Computed values

PET-MAD-S 1.6+D3(BJ) (machine-learned potential) run on NbMo2ReS8 (Imm2), +1.5% biaxial strain in the (010) plane finished: volume per atom = 18.5 Å^3/atom
PBEsol run on HfSi5C3Ge3 (P3m1) finished: theoretical density = 5.369 g/cc, nearest-neighbor distance averaged over all atoms = 2.167 Å, lattice constant a = 3.008 Å, unit cell dimension c = 22.61 Å, avg. NN distance at the Hf site (10 neighbors) = 2.933 Å
PET-MAD-S 1.6 (machine-learned potential) run on trigonal lithium strontium hexafluoroaluminate (P312, no. 149) finished: volume per atom = 12.7 Å^3/atom
PBE run on rhombohedral Bi1 Fe2 O6 Ti1 (R3, no. 146), (0001) in-plane biaxial strain of +4.5%, no out-of-plane cell relaxation finished: magnetic moment per atom = 0.00 μB per atom
WC run on orthorhombic ordered W0.5Mo0.5Ge0.5Si1.5 (Amm2, no. 38), +3% uniaxial deformation along [100] (remark: doubtful) finished: electronic density of states near the Fermi level (within about 0.2 eV) = 0.111 states/eV per atom
LDA run on monoclinic ordered Sn0.5Ge0.5S0.25Se0.75 (Pm, no. 6), shear strain of +3.6% between the [010] and [001] directions finished: directionally averaged hole effective mass (harmonic mean) = 0.349 mₑ, strain energy = 1.561 meV per atom, shear stress component = 0.601 GPa
PBEsol run on FeB-type lanthanum monosilicide (Pnma, no. 62), at p = 1 GPa finished: volume per atom = 24.4 Å^3/atom; vs experimental value: LaSi (Pnma) at ambient pressure: volume = 25.16 Å³/atom (diffraction)
r²SCAN+D4 run on rhombohedral ordered ZnS0.8Te0.2 (R3m, no. 160) (remark: doubtful: it includes the strain energy of another functional's geometry) finished: formation energy per atom = -0.88 eV atom⁻¹
PBE+U run on monoclinic Ca2 Co1 O6 Os1 (P2_1/c, no. 14) finished: magnetic moment per atom = 0.10 μB per atom; vs experimental value: saturation moment per atom = 0.177 μB (powder, 5 K, SQUID hysteresis loop to 5 T)
PBE run on chromium aluminium carbide MAX phase (P6_3/mmc, no. 194) finished: volume per atom = 11.1 Å^3/atom
TPSS run on tetragonal Ag1 Zn1 (P4/mmm, no. 123), shear strain of +3% between the [110] and [001] directions finished: electronic density of states near the Fermi level (within about 0.2 eV) = 0.243 states/eV per atom, average Fermi velocity = 14.31 10⁵ m/s, strain energy = 2.913 meV per atom, shear stress component = 1.955 GPa
WC run on Fe7CoPdNi5 (P4mm) finished: magnetic moment per atom = 1.64 μB per atom
PBE run on HfZr2GeS8 (Pmm2) finished: theoretical density = 3.590 g/cc, nearest-neighbor distance averaged over all atoms = 2.458 Å, lattice constant a = 3.608 Å, unit-cell parameter b = 4.998 Å, unit cell dimension c = 17.70 Å, avg. NN distance at the S site (2 neighbors) = 2.489 Å
HSE06 run on rhombohedral Al2 N1 P1 (R3m, no. 160), +2.4% equibiaxial strain in (0001) finished: calculated E_gap = 0.36 eV
PBE run on Hf1 Mn1 P1 Te2, two-dimensional crystal (remark: doubtful) finished: electron spin polarization in an energy window around EF = 4.63 %
r2SCAN run on tetragonal Al2 Cu1 Ni1 (P4mm, no. 99) finished: formation energy per atom = -0.33 eV atom⁻¹